DFT results

compound  symmetry  system  experiment  theory  remark  volume [Å³ per atom]
NaAg2YCl6  R3, no. 146  -  -  optB88-vdW  -  25.1
CuBS2  P2_1, no. 4  +1.5% [001] uniaxial strain  -  PBEsol  -  15.3
NaMoTl2F6  Fm-3m, no. 225  -  volume = 16.17 Å³/atom (diffraction)  MACE-MPA-0 (machine-learned potential)  -  17.6
In4B3P7  Imm2, no. 44  -  -  r2SCAN  -  18.7
CdBe4S2Se3  I-4m2  -  -  HSE06  -  17.8
In2NbBr6  C2/m, no. 12  -  -  r2SCAN  -  31.8
AgF2H  R-3m  +2% biaxial strain in the (0001) plane  -  LDA  -  13.4
ScTiRu6B  P4/nmm, no. 129  -  -  PBEsol  -  13.6
C14H14N4O4  P-1, no. 2  biaxial ε∥ = +3%, (100) plane  unstrained C14H14N4O4 (P-1): volume = 9.93 Å³/atom (298 K, diffraction)  PET-OMAD-S+D3(BJ) (machine-learned potential)  -  9.1
Ba2FeCu3Ga10  Cm, no. 8  at 5 GPa  -  HSE06  -  17.6
Cd2BO3F  R-3c, no. 167  -  -  PBEsol  -  20.4
CsRbLi2Cd2Te4  C222, no. 21  -  -  LDA  -  30.2
Ta2W3Ti2  R-3m, no. 166  -  -  PET-OMat-S (machine-learned potential)  -  16.8
In2GaSb3  C2/m, no. 12  C2/m ordering  -  PET-MAD-S 1.6 (machine-learned potential)  -  26.5
Rb2FeF5  P4/mmm, no. 123  +1.5% [001] uniaxial strain  unstrained Rb2FeF5 (Pnma): volume = 16.48 Å³/atom (diffraction)  HSE06  -  19.8
Zr4Pt7Ge6  Im-3m  -  -  PBEsol  -  16.6
Na2HgSnCl6  R3  -  -  r2SCAN  -  26.6
Sc2VPO8  I-4m2, no. 119  at 3 GPa  -  PBEsol  -  10.9
Sc2Al3SiGe  P-1, no. 2  -  -  PET-OMat-S (machine-learned potential)  -  17.5
SrCuSeF  P4/nmm, no. 129  -  volume = 18.25 Å³/atom (diffraction)  PET-MAD-S 1.6 (machine-learned potential)  -  18.2
La6FeCoSn2  I4mm, no. 107  -  -  SevenNet-l3i5 (machine-learned potential)  doubtful  31.1
Cd2HfTiO6  R3  -3% uniaxial strain along [0001]  -  N12  -  12.1
Ru3CuAl2  P3m1  -  -  mBEEF  -  13.3
SrPb2As2  P-3m1, no. 164  -  -  PBEsol  -  29.9